We ran PBEsol+DMFT on MnFe2PtNi2 (P4mm) (+2% biaxial strain in the (001) plane, other dimensions held) and found that its largest screened d-shell local moment in the paramagnetic phase is 3.555 μB and its largest instantaneous d-shell magnetic moment is 3.711 μB.
When SrAg2SnS4 (I222) (-2.4% strain along [010], no Poisson relaxation) is calculated with HSE06, the theoretical direct gap E_g,dir is 1.978 eV.
We ran r2SCAN on SmZn5 (P6/mmm) and found that its DOS within ~0.2 eV of E_F is 1.101 states/eV per atom, its degree of spin polarisation around E_F is 68.14 % and its highest spin moment of any atom is 5.323 μB.
When CO2 (P42/mnm) (pressurized to 1 GPa) is calculated with SevenNet-l3i5+D3(BJ) (machine-learned potential) (remark: without LO-TO splitting), the maximum zone-center phonon frequency (no LO-TO splitting) is 2312 cm⁻¹. As measured, CO2 (alpha-CO2 (cubic), Pa-3) has a highest zone-centre phonon of 2344 cm⁻¹ (film, 65 K, infrared transmission spectroscopy).
When Na2CrO4 (R-3) is calculated with HSE06, the theoretical band gap is 4.41 eV.
We ran SevenNet-0 (machine-learned potential) on Pt3In (I4/mmm) (+2.4% uniaxial strain along [110], other dimensions held) (remark: doubtful: it relaxed to a cell whose proportions differ from the given one's by over 8%) and found that its strain energy E_s is 7.672 meV atom⁻¹ and its uniaxial stress σ (positive in tension) is 5.790 GPa.
We ran vdW-DF-C09 on V3SnC (Cmcm) and found that its DOS within ~0.2 eV of E_F is 0.786 states/eV per atom.
When ordered Hf0.5Zr0.5O2 (P-4m2) (+2.4% (001) biaxial strain) is calculated with PBEsol, the average high-frequency dielectric constant is 5.404, the isotropically averaged refractive index n(λ → ∞) is 2.325 and the optical birefringence (extraordinary minus ordinary) is -0.173.